DFT results

S2 Se2 Ta1 V1 [R3m] | optB88-vdW | calculated band gap 0.00 eV
Mn1 N1 [I4/mmm] | r2SCAN | atomic volume 9.2 Å³ per atom
ordered Si0.5Sn0.5 [Cm] | PET-OMat-S (machine-learned potential) | atomic volume 30.4 Å³ per atom
scheelite SrWO4 [I41/a], +4.5% shear strain between [001] and [100] | M05 | calculated lowest direct bandgap 7.164 eV
Au3 Ce1 Li2 [P4/mmm] | PBEsol | lowest ω_opt(Γ) (< 0 if imaginary) 55.75 1/cm
Mo1 Nb1 Se6 W1 [Cm], under 3 GPa pressure | HSE06+D3(BJ) | density of states within about 0.2 eV of the Fermi energy 0.299 states/eV per atom
Cl3 Cu1 Rb2 [I4/mmm] | HSE06 | crystal density 2.985 g/cm^3 | nearest-neighbor distance averaged over all atoms 2.578 angstrom | lattice parameter a 4.695 angstrom | unit-cell parameter c 17.21 angstrom | Rb-site bond length averaged over the 6 nearest neighbours 3.301 angstrom
Cu1 Pb1 Pd2 [Pmmn] | PET-OMat-S (machine-learned potential) | ΔEf -0.15 eV per atom
ordered Zr0.5Ti0.5PdCuAl [P-4m2], uniaxially strained by +1.5% along [001] | TPSS | density of states within about 0.2 eV of the Fermi energy 0.461 states/eV per atom
α-PbO2-type TiO2 | PBEsol | atomic volume 10.2 Å³ per atom; vs measured: TiO2 (P42/mnm): volume = 10.40 Å³/atom (diffraction)
UNi2In [Fm-3m], +3.6% biaxial strain in the (001) plane | r2SCAN+rVV10 | atomic volume 17.1 Å³ per atom
scheelite-type BaWO4 [I41/a], -1% biaxial strain in the (100) plane | PBEsol | energy difference ΔE with respect to the unstrained lattice 1.004 meV atom⁻¹ | ⟨σ∥⟩ (tension positive) -0.730 GPa
BAl2N2As [P3m1] | r2SCAN | atomic volume 11.7 Å³ per atom
Cl2 O1 Zn2 [Fddd] | PBEsol | atomic volume 16.6 Å³ per atom
UV2 [Fd-3m], +4.5% uniaxial strain along [001] | HSE06 | lowest ω_opt(Γ) (< 0 if imaginary) 74.68 1/cm
ordered Mg1.5Zn0.5Au [Cmmm], uniaxially strained by -3% along [010] | PBEsol | energy difference ΔE with respect to the unstrained lattice 4.305 meV atom⁻¹ | uniaxial stress (+ tensile, − compressive) -2.673 GPa